Co₆Ni₂AgAl₆ in Fmmm, orthorhombic by LDA → density of states within about 0.4 eV of the Fermi energy 0.780 states/eV per atom, spin polarization near E_F -39.55 %, largest single-site spin moment (m_max) 1.098 μ_B
WMnFeGa in P4₂22, tetragonal by GGA-PBEsol → density of states within about 0.4 eV of the Fermi energy 0.608 states/eV per atom
TaNb₆MoC₄ in P3m1, trigonal by OFR2 → density of states within about 0.4 eV of the Fermi energy 0.433 states/eV per atom
MnB₂ in P6/mmm, hexagonal, -1.2% uniaxial strain along [0001] by rVV10+SOC → density of states within about 0.4 eV of the Fermi energy 0.285 states/eV per atom, largest single-site spin moment (m_max) 2.082 μ_B, largest single-atom μ_orb (magnitude) 0.008 μ_B [measured: unstrained MnB2 (P6/mmm): ordered moment 2.6 μB (powder, for Mn, neutron diffraction)]
Pb₃CdSe₄ in I4/mmm, tetragonal, I4/mmm order by HSE → density of states within about 0.4 eV of the Fermi energy 0.025 states/eV per atom
MnFePtNi in Imm2 by r²SCAN (remark: doubtful: it relaxed to a cell whose proportions differ from the given one's by over 8%) → density of states within about 0.4 eV of the Fermi energy 0.799 states/eV per atom, VRH shear modulus G 62.37 GPa, isotropic Young's modulus in the Voigt–Reuss–Hill (VRH) scheme 167.0 GPa, largest single-site spin moment (m_max) 3.870 μ_B, polycrystalline Poisson's ratio ν (Hill average) 0.339, polycrystalline P-wave velocity 4.707 km s⁻¹
In₄Sn₄SbAs₃ in P4̄3m, cubic by GGA-PBEsol (remark: doubtful) → density of states within about 0.4 eV of the Fermi energy 0.334 states/eV per atom
Pd₃Ni₃GeSi₅ in P4mm, tetragonal, -1.2% uniaxial strain along [110] by r²SCAN → density of states within about 0.4 eV of the Fermi energy 0.280 states/eV per atom, strain energy 1.476 meV per atom, σ_uniaxial (tensile > 0) -2.974 GPa
Cu₂SnSb in Pmc2₁, orthorhombic, on the lattice of Au2SnSb by mBEEF (remark: doubtful) → density of states within about 0.4 eV of the Fermi energy 0.449 states/eV per atom
Zr₃W₃C₅ in Cm, monoclinic by GGA-PBEsol → density of states within about 0.4 eV of the Fermi energy 0.366 states/eV per atom
CoPtSe₄ in P1, triclinic by HSE → density of states within about 0.4 eV of the Fermi energy 0.246 states/eV per atom
FeBi₆O₁₂ in R3̄, rhombohedral by GGA-PBEsol → density of states within about 0.4 eV of the Fermi energy 0.454 states/eV per atom, spin polarization near E_F 19.63 %, largest single-site spin moment (m_max) 2.139 μ_B
Sr₃CaAu₆Ag₂ in F222, orthorhombic by GAM → density of states within about 0.4 eV of the Fermi energy 0.337 states/eV per atom
Hf₈CoPd₃ in P4/mmm, tetragonal by v2-sregTM → density of states within about 0.4 eV of the Fermi energy 0.708 states/eV per atom, spin polarization near E_F -0.22 %, largest single-site spin moment (m_max) 1.061 μ_B
Nb₆ON₅ in I4/mmm, tetragonal by SCAN → density of states within about 0.4 eV of the Fermi energy 0.546 states/eV per atom
HfV2N3 in P21/m, on the lattice of HfTi2N3 by HSEsol → density of states within about 0.4 eV of the Fermi energy 0.167 states/eV per atom